Formula & Symmetry & System & Method & Remark & Result & measured \\
\hline
ordered Hg$_{0.6}$Zn$_{0.2}$Cd$_{0.2}$Se$_{0.2}$Te$_{0.8}$ & #8 & +0.8% biaxial strain in the (010) plane & DFT (PBE) & - & volume 34.2 Å³/atom & - \\
Cd$_{4}$MnS$_{5}$ & #160 & -3% biaxial strain in the (0001) plane & DFT (LDA) & - & strain normal to the (0001) plane 3.003 % & - \\
ordered Sc$_{0.5}$In$_{0.25}$Ga$_{0.25}$N & #65 & - & r2SCAN+rVV10 & - & elastic Debye temperature 693.0 K & - \\
ordered AlP$_{0.4}$As$_{0.4}$Sb$_{0.2}$ & #44 & - & DFT (LDA) & doubtful & hole mass (harmonic mean over directions) 0.395 m_e & - \\
ordered Sn$_{0.25}$Ge$_{0.25}$Si$_{0.5}$O$_{2}$ & #1 & +1% biaxial strain in the (001) plane & HSE06@PBE & - & calculated band gap 4.87 eV & - \\
wurtzite Si$_{0.5}$Ge$_{0.5}$ & #186 & -1% uniaxial strain along [1-100] & DFT (LDA) & without LO-TO splitting & highest zone-center phonon 417 cm-1 & Si0.5Ge0.5 (diamond-type random alloy, Fd-3m): highest zone-centre phonon 490 cm⁻¹ (film, 300 K, Raman scattering) \\
ordered CaSe$_{0.5}$Te$_{0.5}$ & #166 & -1% biaxial strain in the (10-10) plane & DFT (PBE) & - & energy relative to the unstrained cell 1.626 meV/atom; mean in-plane stress, positive in tension -0.857 GPa & - \\
LaGeAlTiO$_{6}$ & #216 & on the lattice of LaSnAlTiO6 & DFT (PBEsol) & - & calculated smallest direct gap 2.578 eV & - \\
Ga$_{2}$AsCl & #31 & +1% biaxial strain in the (001) plane & DFT (PBEsol) & doubtful & electron effective mass 0.24 m_e & - \\
PtPdNi$_{2}$Ge$_{4}$ & #6 & +1% biaxial strain in the (001) plane & SevenNet-l3i5 (machine-learned potential) & - & volume 15.2 Å³/atom & - \\
B$_{5}$AlSb$_{6}$ & #8 & - & DFT (PBE) & - & hole mass (harmonic mean over directions) 0.208 m_e & - \\
Hf$_{3}$C$_{2}$ & #194 & at 3 GPa & SevenNet-0 (machine-learned potential) & - & volume 15.3 Å³/atom & - \\
Na2GaAlO4 & P2/m & at 7.5 GPa & PET-OMAD-S (machine-learned potential) & - & volume 9.4 Å³/atom & - \\
W2CoAsP2 & C2/m & - & DFT (PBE) & - & largest spin moment on one atom 0.000 μB & - \\
MgIn$_{3}$ & #221 & - & DFT (r2SCAN) & - & volume 24.2 Å³/atom & - \\
In$_{2}$GaSe$_{3}$ & - & 2D form & HSE06@PBE & - & calculated smallest direct gap 2.543 eV & - \\
GaAlO$_{3}$ & #8 & -1% uniaxial strain along [001] & DFT (PBEsol) & - & calculated smallest direct gap 3.253 eV & GaAlO3 (alloy, R-3c): band gap 6.45 eV (film, XPS energy-loss onset) \\
SbNbSe$_{4}$ & #65 & - & DFT (PBEsol) & - & volume 26.2 Å³/atom & - \\
ordered CsNiCl$_{1.5}$I$_{1.5}$ & #8 & -1% uniaxial strain along [001] & DFT (PBE) & - & volume 34.9 Å³/atom & - \\
ordered CuIn$_{0.5}$Ga$_{0.5}$O$_{2}$ & #10 & - & r2SCAN+D4 & - & bulk modulus 157 GPa & - \\
Ni2GeSi & Pmn21 & - & DFT (PBE) & - & density of states within about 0.2 eV of the Fermi level 0.278 states/eV per atom & - \\
Si$_{3}$GeSn$_{2}$ & #44 & +1.5% biaxial strain in the (001) plane & hybrid DFT (HSE06) & doubtful: the step to a band edge, which was taken from another method's bands, may not hold here & calculated band gap 0.73 eV & - \\
GeSi$_{2}$O$_{6}$ & #5 & +2% uniaxial strain along [001] & DFT (PBE) & without LO-TO splitting & highest zone-center phonon 1087 cm-1 & - \\
InGaAl2P4 & Cm & -1.5% biaxial strain in the (001) plane & DFT (LDA) & - & hole mass (harmonic mean over directions) 0.268 m_e & - \\
ordered Hf$_{0.25}$Zr$_{0.5}$Ti$_{0.25}$Si & #6 & +2% biaxial strain in the (001) plane & DFT (PBE) & - & volume 17.3 Å³/atom & - \\
InAs & #205 & - & DFT (PBEsol) & - & lowest optical phonon at the zone centre (negative if imaginary) 40.75 cm⁻¹ & - \\
Hf3Ni2Ge3 & Cmcm & - & DFT (PBE) & - & volume 16.1 Å³/atom & - \\
Be$_{2}$YN$_{2}$Cl & #187 & -0.8% biaxial strain in the (0001) plane & PET-OMat-S (machine-learned potential) & - & energy relative to the unstrained cell 1.605 meV/atom; mean in-plane stress, positive in tension -2.723 GPa & - \\
Ru$_{2}$Co$_{3}$Ni$_{3}$ & #115 & on the lattice of Fe2Co3Ni3 & DFT (r2SCAN) & - & density of states within about 0.2 eV of the Fermi level 0.699 states/eV per atom; spin polarisation near the Fermi level -15.98 %; largest spin moment on one atom 1.851 μB & - \\
ordered BaZr$_{0.5}$Ti$_{0.5}$O$_{3}$ & #123 & started as P4/mmm & DFT (r2SCAN) & - & calculated band gap 2.59 eV & BaZr0.5Ti0.5O3 (alloy, Pm-3m): band gap 3.3 eV (diffuse reflectance) \\
Ti3Se5S & - & sheet & revPBE & - & density of states within about 0.2 eV of the Fermi level 0.248 states/eV per atom & - \\
VNbO$_{4}$ & #119 & - & DFT (PBEsol) & - & density of states within about 0.2 eV of the Fermi level 0.575 states/eV per atom; spin polarisation near the Fermi level 89.72 %; largest spin moment on one atom 1.647 μB & - \\